DFT results

the learned potential PET-MAD, at its own relaxed structure and not DFT's predicts that triclinic Mg3TeO5 (P-1) has a volume after relaxation with a machine learning potential of 12.36 Å^3/atom, a MLIP formation energy (MLIP-relaxed structures) of -2.289 eV/atom and a MLIP energy above competing phases (MLIP-relaxed structures) of 94 meV/atom.
the learned potential PET-MAD, at its own relaxed structure and not DFT's gives monoclinic Sc2O3 (C2/m) a volume after relaxation with a machine learning potential of 12.77 Å^3/atom, a MLIP formation energy (MLIP-relaxed structures) of -3.712 eV/atom and a MLIP energy above competing phases (MLIP-relaxed structures) of 165 meV/atom. Experiment gives Sc2O3 (Ia-3) a volume of 11.96 Å³/atom (diffraction) and a formation enthalpy of -1906.7 kJ/mol (298 K).